At the DD-RSH-CAM level, BaVSbO6 in P312 (on the lattice of BaTaSbO6) shows an onset of strong absorption (10 per μm) of 4.772 eV, a reflectance at 589 nm of 10.95 %, a refractive index at 589 nm of 1.989, an extinction coefficient at 589 nm of 0.000, a refractive index at 193 nm of 1.363 and an extinction coefficient at 193 nm of 0.650. According to SCAN, the Mo-Cu compound MoCu in R-3m has a density of states within about 0.2 eV of the Fermi level of 0.680 states/eV per atom and a mean Fermi velocity of 6.120 10⁵ m/s. At the PET-MAD-S 1.6 (machine-learned potential) level, Pt<sub>2</sub>Zn<sub>4</sub>GaSi (platinum zinc gallium silicide) in P-6 shows a formation energy of -0.43 eV per atom. At the PET-OMat-S (machine-learned potential) level, the U-Rh-Mg compound U<sub>2</sub>RhMg<sub>8</sub> in P4/mmm shows a formation energy of 0.25 eV per atom. At the DFT (r2SCAN) level, ordered CuIn<sub>0.5</sub>Al<sub>0.5</sub>O<sub>2</sub> in P2/m (+0.5% biaxial strain in the (100) plane) shows a mean electron effective mass of 0.57 electron masses. According to rev-vdW-DF2, NbPt2Se3Te3 in Cm has a mean distance from the Nb site to its 6 nearest neighbours of 2.754 Å. At the DFT (LDA) level, the Co-Ni compound CoNi<sub>7</sub> in Fm-3m (-1.5% biaxial strain in the (001) plane, other dimensions held) shows a density of states within about 0.2 eV of the Fermi level of 1.481 states/eV per atom, a spin polarisation near the Fermi level of -78.95 %, a largest spin moment on one atom of 1.572 μB, an energy relative to the unstrained cell of 8.246 meV/atom and a mean in-plane stress, positive in tension of -9.258 GPa. At the DFT-PBEsol level, B19 VPt in Pmma shows a volume of 13.8 Å³ per atom. When VPt (P4/mmm) is measured, the volume is 14.08 Å³/atom (diffraction). At the QSGW level, CdBa<sub>2</sub>SeO<sub>6</sub> in Fm-3m (on the lattice of Ba2MgSeO6) shows a reflectance at 589 nm of 10.72 %, a refractive index at 589 nm of 1.974, an extinction coefficient at 589 nm of 0.000, a refractive index at 193 nm of 2.111 and an extinction coefficient at 193 nm of 0.205. According to hybrid DFT (HSE06), Ag6ZnGa in P4/mmm has a lowest optical phonon at the zone centre (negative if imaginary) of 67.71 cm⁻¹. At the optB88-vdW level, Na<sub>2</sub>Li<sub>2</sub>IrO<sub>4</sub> (sodium lithium iridium oxide) in C2/m shows a largest spin moment on one atom of 0.486 μB. At the HSEsol level, Fe3GeO4 in I-42m (on the lattice of Cu3GeO4) shows a largest spin moment on one atom of 3.314 μB.